Calculated properties

Crystal  Symmetry  System  Functional  Remark  Result  experiment
orthorhombic Al₂In₂P₃As  Cmm2  -  revTPSS  -  calculated maximum bandgap in the neighbourhood of the Fermi energy 1.294 eV; calculated energy separation between the highest filled and lowest empty states 1.294 eV  -
monoclinic Al₃GaIn₂Sb₆  Pm  neutral Ga_{In} (site 1 of 2), 24-atom host supercell  hybrid DFT (HSE06)  -  calculated maximum bandgap in the neighbourhood of the Fermi energy 0.968 eV; calculated energy separation between the highest filled and lowest empty states 0.968 eV  -
monoclinic WO₃  P2₁/c  Mg_{W} (site 1 of 2), on 1 of 8 sublattice sites  hybrid DFT (HSE06)  doubtful: the moment doesn't fit the electron count, so bands are partly filled on this k-mesh  calculated maximum bandgap in the neighbourhood of the Fermi energy 1.232 eV; calculated energy separation between the highest filled and lowest empty states 0.000 eV; net spin magnetisation per cell 3.5 Bohr magnetons; maximum site-projected spin moment 0.755 Bohr magnetons  WO3 (P21/c): band gap 2.8 eV (n-type)
monoclinic Ti₃Cs₄S₁₄  C2/c  -  DFT (r2SCAN)  -  calculated maximum bandgap in the neighbourhood of the Fermi energy 1.530 eV; calculated energy separation between the highest filled and lowest empty states 1.530 eV  -
monoclinic Li₂CsH₃O₃  P2₁/m  -  DD-r²SCANH  -  calculated maximum bandgap in the neighbourhood of the Fermi energy 8.581 eV; calculated energy separation between the highest filled and lowest empty states 8.581 eV  -
monoclinic PbIn₂HgCl₄  C2/m  Sn_{In}, on 1 of 6 sublattice sites  hybrid DFT (HSE06)  -  calculated maximum bandgap in the neighbourhood of the Fermi energy 1.260 eV; calculated energy separation between the highest filled and lowest empty states 0.000 eV  -
monoclinic Hf₄CaSr₃O₁₂  Pm  Ti_{Hf} (site 2 of 2), on 1 of 8 sublattice sites  r²SCANh  -  calculated maximum bandgap in the neighbourhood of the Fermi energy 4.568 eV; calculated energy separation between the highest filled and lowest empty states 4.568 eV  -
monoclinic Bi₂Sb₂STe₅  Cm  Se_{Te} (site 5 of 5), on 1 of 15 sublattice sites  HSE06+D3(BJ)  -  calculated maximum bandgap in the neighbourhood of the Fermi energy 0.809 eV; calculated energy separation between the highest filled and lowest empty states 0.809 eV  -
monoclinic Zn₂Cd₅Se₇  Cm  S_{Se} (site 1 of 7), on 1 of 21 sublattice sites  DFT (r2SCAN)  -  calculated maximum bandgap in the neighbourhood of the Fermi energy 1.114 eV; calculated energy separation between the highest filled and lowest empty states 1.114 eV  -
trigonal GaBaNaF₆  P312  Ag_{Na}, on 1 of 6 sublattice sites  r²SCAN+rVV10  -  calculated maximum bandgap in the neighbourhood of the Fermi energy 3.996 eV; calculated energy separation between the highest filled and lowest empty states 3.996 eV  -
trigonal ordered AlP₀.₅As₀.₅  P3m1  -  hybrid DFT (HSE06)  -  calculated maximum bandgap in the neighbourhood of the Fermi energy 2.361 eV; calculated energy separation between the highest filled and lowest empty states 2.361 eV  -
orthorhombic Sn₂CaS₅  Pmmn  neutral V_{S} (4-fold site), 32-atom host supercell  optB86b-vdW  -  calculated maximum bandgap in the neighbourhood of the Fermi energy 0.991 eV; calculated energy separation between the highest filled and lowest empty states 0.991 eV  -
monoclinic TaFeCaO₅  C2/c  neutral Fe_{Ca}, 32-atom host supercell  DD-r²SCANH  doubtful  calculated maximum bandgap in the neighbourhood of the Fermi energy 1.986 eV  -
tetragonal Zn₃CdS₂Te₂  P4̄m2  Cl_{S}, on 1 of 8 sublattice sites  DFT (PBEsol)  -  calculated maximum bandgap in the neighbourhood of the Fermi energy 0.733 eV; calculated energy separation between the highest filled and lowest empty states 0.000 eV  -
In4Al3P2As5  Cm  -  r²SCAN+rVV10  -  calculated maximum bandgap in the neighbourhood of the Fermi energy 0.979 eV; calculated energy separation between the highest filled and lowest empty states 0.979 eV  -
monoclinic Al₅Ga₂P₅As₂  Cm  Cd_{Ga} (next to 3 As and 1 P), 16.7% Cd substitution  hybrid DFT (HSE06)  -  calculated maximum bandgap in the neighbourhood of the Fermi energy 1.536 eV; calculated energy separation between the highest filled and lowest empty states 0.000 eV  -
rhombohedral InKCl₃  R3̄  Pb_{In} (site 2 of 2), 12.5% Pb substitution  DFT (r2SCAN)  -  calculated maximum bandgap in the neighbourhood of the Fermi energy 1.856 eV; calculated energy separation between the highest filled and lowest empty states 0.000 eV  -
Mg2HgZn2Se5  I-4m2  As substituting for Se (next to 4 Mg), 1 in 25  hybrid DFT (HSE06)  -  calculated maximum bandgap in the neighbourhood of the Fermi energy 1.545 eV; calculated energy separation between the highest filled and lowest empty states 0.000 eV; net spin magnetisation per cell 1 Bohr magnetons; maximum site-projected spin moment 0.401 Bohr magnetons  -
trigonal ordered In₀.₇₅Al₀.₂₅Sb  P3m1  -  RS-DDH  -  calculated maximum bandgap in the neighbourhood of the Fermi energy 0.447 eV; calculated energy separation between the highest filled and lowest empty states 0.447 eV  -
Pb₂CaO₂Cl₂  -  two-dimensional (2D) nanosheet  HISS  -  calculated maximum bandgap in the neighbourhood of the Fermi energy 4.605 eV; calculated energy separation between the highest filled and lowest empty states 4.605 eV  -
rhombohedral CaSrNF  R3m  -  HISS  -  calculated maximum bandgap in the neighbourhood of the Fermi energy 3.346 eV; calculated energy separation between the highest filled and lowest empty states 3.346 eV  -
monoclinic Sc₄N₂Se₃  C2/m  Ge_{N}, on 1 of 6 sublattice sites  HISS  doubtful  calculated maximum bandgap in the neighbourhood of the Fermi energy 0.919 eV  -
2H-NiBaO₃  -  -  CAM-B3LYP  -  calculated maximum bandgap in the neighbourhood of the Fermi energy 6.206 eV; calculated energy separation between the highest filled and lowest empty states 6.206 eV  -
wolframite-type MoNiO₄  P2/c  -  B3LYP  not the ground state  calculated maximum bandgap in the neighbourhood of the Fermi energy 3.304 eV; calculated energy separation between the highest filled and lowest empty states 3.304 eV; maximum site-projected spin moment 1.721 Bohr magnetons  band gap 1.7 eV (polycrystal, 295 K, optical reflectance edge); MoNiO4 (C2/m): ordered moment 1.45 μB (for Ni, 1.5 K, neutron powder diffraction)
monoclinic CuGe₂P₃  Cc  neutral Ge_{P} (site 2 of 3), 36-atom host supercell  hybrid DFT (HSE06)  -  calculated maximum bandgap in the neighbourhood of the Fermi energy 0.596 eV; calculated energy separation between the highest filled and lowest empty states 0.000 eV  undoped CuGe2P3 (phase not stated): band gap 0.9 eV (298 K)
baddeleyite-type TiO₂  -  Ge_{O} (3-fold site), 12.5% Ge substitution  hybrid DFT (HSE06)  -  calculated maximum bandgap in the neighbourhood of the Fermi energy 1.689 eV; calculated energy separation between the highest filled and lowest empty states 0.698 eV  undoped TiO2 (tetragonal): band gap 3.1 eV
trigonal InSb  P3m1  Mo_{In}, on 1 of 18 sublattice sites  hybrid DFT (HSE06)  -  calculated maximum bandgap in the neighbourhood of the Fermi energy 0.375 eV; net spin magnetisation per cell 3 Bohr magnetons; maximum site-projected spin moment 2.096 Bohr magnetons  undoped InSb (F-43m): band gap 0.16 eV
tetragonal ordered GaP₀.₇₅Sb₀.₂₅  I4̄2m  N_{P} (site 2 of 2), on 1 of 12 sublattice sites  PBE0  -  calculated maximum bandgap in the neighbourhood of the Fermi energy 2.071 eV; calculated energy separation between the highest filled and lowest empty states 2.071 eV  -
MgCu2SiS2Se2  C2  -  TPSS  -  calculated maximum bandgap in the neighbourhood of the Fermi energy 1.374 eV; calculated energy separation between the highest filled and lowest empty states 1.374 eV  -
SrAsH  R3m  neutral H vacancy, 48-atom cell  hybrid DFT (HSE06)  -  calculated maximum bandgap in the neighbourhood of the Fermi energy 1.277 eV; calculated energy separation between the highest filled and lowest empty states 0.000 eV  -
tetragonal WCaO₄  I4₁/a  Zr_{Ca}, 25% Zr substitution  MS0  doubtful: the moment doesn't fit the electron count, so bands are partly filled on this k-mesh  calculated maximum bandgap in the neighbourhood of the Fermi energy 3.210 eV; calculated energy separation between the highest filled and lowest empty states 0.000 eV  -
juangodoyite CuNa₂C₂O₆  P2₁/c  Pb_{Na}, on 1 of 8 sublattice sites  hybrid DFT (HSE06)  doubtful  calculated maximum bandgap in the neighbourhood of the Fermi energy 2.212 eV  -